Q: What does DFT (PBEsol) give for YGe3O6H3 [R3m] (on the lattice of ScGe3O6H3)?
A: The computed band gap is 1.85 eV.

Task: estimate the optB86b-vdW result for NpAlGa [P6/mmm, hexagonal].
Answer: magnetic moment 1.13 μB/atom

Task: estimate the DFT (PBEsol) result for IrPd2 [I4/mmm, tetragonal] (using the CoPd2 cell parameters).
Answer: density of states within about 0.2 eV of the Fermi level 1.490 states/eV per atom, mean Fermi velocity 3.799 10⁵ m/s, shear modulus (Hill average) 136.0 GPa, Young's modulus (Hill average) 364.2 GPa, elastic constant C11 547.4 GPa and elastic constant C12 261.4 GPa

Q: What does PET-OMat-S (machine-learned potential) give for VFeNi2 [P4/mmm] (-0.5% biaxial strain in the (001) plane)?
A: The volume is 11.2 Å³/atom.

Task: estimate the AM05 result for K2Cu [P6/mmm].
Answer: elastic constant C44 1.90 GPa

Q: What does TPSSh give for ordered CoPTe0.625Se0.375 [P1, triclinic] (-2% biaxial strain parallel to (001))?
A: The computed smallest direct gap is 1.203 eV.

Task: estimate the EAM (force field) result for Ti3Cu4 [I4/mmm, tetragonal].
Answer: volume 14.4 Å³/atom
Experimentally, it has a volume of 13.86 Å³/atom (diffraction).

Task: estimate the BEEF-vdW result for Ta4Rh [I4/m] (-1.5% biaxial strain in the (001) plane).
Answer: density of states within about 0.2 eV of the Fermi level 0.697 states/eV per atom

Q: What does DFT (r2SCAN) give for Ba2Bi2O7 [C2/m, monoclinic] (-2.4% biaxial strain parallel to (010))?
A: The volume is 21.3 Å³/atom.

Task: estimate the DFT (PBEsol) result for CoPdTi2 [Pm, monoclinic].
Answer: mean distance from the Co site to its 12 nearest neighbours 2.723 Å

Q: What does DFT (PBEsol) give for CeN [Fm-3m, cubic] (-0.5% biaxial strain parallel to (111))?
A: The volume is 15.4 Å³/atom.
When unstrained CeN (Fm-3m) is measured, the volume is 15.73 Å³/atom (diffraction).

Task: estimate the PBEsol+D3(BJ) result for POBr3 [Pmn2_1, orthorhombic] (using the POCl3 cell parameters).
Answer: computed smallest direct gap 3.194 eV